Calculated properties

| compound | symmetry | case | expt. | functional | theoretical band gap [eV] |
|---|---|---|---|---|---|
| Ga5InSb6 | R3 | - | - | PBEsol+D3 | 0.00 |
| rhombohedral germanium monotelluride | - | under biaxial strain of +2.25% in the (0001) plane, other dimensions fixed | unstrained GeTe (R3m): optical gap = 0.5 eV | HSE06@PBE | 0.99 |
| carbon dioxide (CO2) | Fd-3m | - | - | HSEsol | 5.77 |
| HfMg4SiO8 | C2/m | - | - | HSE06@PBE | 5.03 |
| Sn2CO2 | I-4m2 | - | - | HSE06@PBE | 1.34 |
| ordered Cd0.5Zn0.5Cl2 | - | isolated sheet, ε_biax = +2% in plane | - | PW91 | 3.88 |
| CsSnClI2 | Pmmm | - | - | PBE+D3(BJ) | 1.75 |
| GaInSc2N4 | P2/m | - | - | GW (G0W0@PBE) | 2.69 |
| RuTiSr2O6 | P4/mmm | at a pressure of 4 GPa | - | r²SCAN | 0.00 |
| ordered In0.5Ga0.5N | P3m1 | - | In0.5Ga0.5N (alloy, wurtzite, P63mc): band gap = 1.75 eV (film, 295 K, optical absorption) | SCAN | 0.62 |
| ordered Hf0.5Ti0.5N | P4/mmm | (001) biaxial strain, ε = +1.5% | - | PBE | 0.00 |
| AlGaB2N4 | Cm | uniaxial [001] strain of +3% | - | PBE0@PBE | 5.65 |